First-principles data

At the mBJ level, Sn2ZrHfO6 (P4/mmm) (remark: doubtful) shows a direction-averaged hole mass m_h (harmonic mean) of 0.508 m0.

According to HSE03, CuAu-I ordered InGaAs₂ (P-4m2) (uniaxial [110] strain of +1%) (remark: doubtful: it includes the strain energy of another functional's geometry) has a strain energy E_s of -0.384 meV atom⁻¹.

At the PET-MAD-S 1.6 (machine-learned potential) level, orthorhombic Na2 O3 Si1 (Cmc2₁) ((010) plane strained biaxially by +2.4%, remaining dimensions unchanged) shows a strain energy E_s of 6.762 meV atom⁻¹ and an avg. in-plane stress (+ = tension) of 3.369 GPa.

According to r²SCAN, trigonal magnesium copper oxide (MgCu₃O₄) (P3m1) has a heat of formation of -1.12 eV atom⁻¹.

At the rev-vdW-DF2 level, alpha-SnSe (Pnma) ((100) biaxial strain, ε = -2.4%) shows a lowest q = 0 optical phonon frequency ν_opt (minus sign if imaginary) of 27.02 1/cm.

According to r²SCAN, Mo4GaSe8 (F-43m) has a near-Fermi-level density of states (DOS, window half-width ≈ 0.4 eV) of 0.353 states/eV per atom, a spin polarization near the Fermi level of -46.21 % and a maximum site-projected spin moment of 0.238 μB.

According to rigid-ion Morse (force field), cubic SrTiO₃ (Pm-3m) ((111) biaxial strain, ε = -3%) has an average volume per atom of 11.5 Å^3/atom. As measured, unstrained SrTiO3 (Pm-3m) has a volume of 11.91 Å³/atom (diffraction).

According to r²SCAN, tetragonal Ti-W-Al compound TiWAl₆ (P4/mmm) (remark: doubtful: it includes the strain energy of another functional's geometry) has a heat of formation of -0.32 eV atom⁻¹.

According to DFT-LDA, orthorhombic lead titanium sulfide (PbTiS₃) (Amm2) has an average volume per atom of 21.4 Å^3/atom.

At the HSE level, tetragonal KNbO₃ shows a computed bandgap of 2.75 eV.

At the HSE level, a two-dimensional crystal of In1 Sb1 Se2 Te1 (remark: doubtful) shows an electron affinity χ of 4.84 eV.

At the GFN1-xTB (tight binding) level, tetradymite-type Bi₂SeTe₂ shows an average volume per atom of 28.5 Å^3/atom.

According to GGA-PBE, monoclinic Mg1 O3 Si1 (C2/m) has a direction-averaged hole mass m_h (harmonic mean) of 2.775 m0.

At the EAM (force field) level, tetragonal Fe-Pt-Ni compound Fe₃PtNi₄ (P4/mmm) (uniaxial [001] strain of +0.5%) shows a strain energy E_s of 0.073 meV atom⁻¹ and an axial stress under uniaxial loading (tensile positive) of 0.422 GPa.

According to vdW-DF-cx, TaMnRuAl (F-43m) has an average volume per atom of 13.8 Å^3/atom.

According to vdW-DF2, AuCuSb (P4/nmm) has a computed bandgap of 0.00 eV.